r2SCAN+SOC predicts that LaSiAl₃ (I4mm) has a volume of 20 A^3/atom.

SevenNet-l3i5 (machine-learned potential) predicts that TaHfW₃ (I4mm) has a volume of 18 A^3/atom.

r²SCAN predicts that GaAl₂N₃ (P3m1) (biaxial ε_∥ = -2%, (0001) plane) has a volume of 10 A^3/atom.

r²SCAN gives RuCuAl (I4mm) a volume of 13 A^3/atom.

rev-vdW-DF2 predicts that SnO (tin monoxide) (Pmn2₁) has a volume of 19 A^3/atom. When SnO (P4/nmm) is measured, the volume is 17.46 Å³/atom (diffraction).

HSE06 predicts that BaSrZn2In2 (P-3m1) has a volume of 29 A^3/atom.

r²SCAN gives TiWPt₆ (P-6m2) a volume of 15 A^3/atom.

OFR2 predicts that BaCu₂Sb₂ (P4/nmm) has a volume of 23 A^3/atom.